DFT results

formula  space group  system  method  atomic volume [Å³ per atom]  measured
rhombohedral Ba4HfO6  R-3c  -  DFT-PBE  19  -
monoclinic ordered HgS0.5Se0.5  Cm  -  DFT-PBEsol  27  -
enargite-type Cu3PS4  -  -  PET-OMAD-S (machine-learned potential)  17  volume = 17.52 Å³/atom (diffraction)
GeSi3  P-4m2  -  GFN1-xTB (tight binding)  23  -
InAlPAs  R3m  +2% biaxial strain in the (0001) plane  DFT-PBEsol  25  -
HfMoCN  Pm  -  PET-OMat-S (machine-learned potential)  12  -
CuAu-ordered GaP0.5As0.5  -  -  DFT-PBE  22  -
hexagonal Li3P  -  +1% biaxial strain in the (0001) plane  revPBE+D3(BJ)  13  unstrained Li3P (P63/mmc): volume = 14.63 Å³/atom (167 K, diffraction)
trigonal Ru3Co6Cu5  P3m1  -1% uniaxial strain along [0001]  PET-OMat-S (machine-learned potential)  12  -
tetragonal BaCaNb2O6  P4/mmm  -  DFT-r2SCAN  13  -
cubic CsRbSnI6  F-43m  +1.5% uniaxial strain along [111]  PBEsol+D3(BJ)  39  -
orthorhombic NbWTi2O8  Immm  +3% uniaxial strain along [100]  DFT-r2SCAN  11  -
WMoS2Se2  P-6m2  -  PET-OMAD-S+D3(BJ) (machine-learned potential)  17  -
trigonal GaAlSbBi  P3m1  -  WC  30  -
WCrAs2Cl2  P-6m2  -  PBE+D3(BJ)  17  -
Zr3Hf3N8  Imm2  -  DFT-PBE  14  -
monoclinic ordered Sn0.1Ge0.6Si0.3  Cm  +2.4% uniaxial strain along [100]  DFT-PBEsol  23  -
trigonal TiCuAl  P3m1  -  PET-OMat-S (machine-learned potential)  15  -
orthorhombic Mg2ZnO3  Immm  -  PET-OMAD-S (machine-learned potential)  9  -
orthorhombic W3MoSe4Te4  Pmm2  -1% uniaxial strain along [001]  PBE+D3(BJ)  22  -
trigonal In3P2As  P3m1  -0.5% biaxial strain in the (0001) plane  GFN1-xTB (tight binding)  27  -
tetragonal RhTaO4  I41md  -  PET-MAD-S 1.6 (machine-learned potential)  11  -
SiO2  P6422  -0.5% uniaxial strain along [11-20]  DFT-PBEsol  14  unstrained SiO2 (P6222): volume = 13.23 Å³/atom (diffraction)
NaCl-type TlI  -  +1% biaxial strain in the (001) plane  PET-OMat-S (machine-learned potential)  46  unstrained TlI (Pm-3m): volume = 36.99 Å³/atom (diffraction)
cubic perovskite CsMgF3  -  +3% uniaxial strain along [111]  DFT-PBEsol  15  -
cubic Zr6Co16Ga6Al  Fm-3m  -  DFT-PBE  14  -
rhombohedral In2O3  R3m  -  DFT-PBEsol  13  In2O3 (R-3c): volume = 12.61 Å³/atom (diffraction)
ZrTiSe4  I-4m2  +1.5% uniaxial strain along [100]  DFT-PBEsol  24  unstrained ZrTiSe4 (P2/m): volume = 23.13 Å³/atom (diffraction)
rhombohedral GeIn2S2Te2  R3m  -  rev-vdW-DF2  26  -
V2AlC MAX phase  P63/mmc  +1.2% uniaxial strain along [11-20]  DFT (LDA)  11  -
orthorhombic SnSi2  Imma  -  PET-MAD-S 1.6 (machine-learned potential)  24  -
monoclinic In3PAsBi  Pm  -1.6% biaxial strain in the (001) plane  DFT-PBE  31  -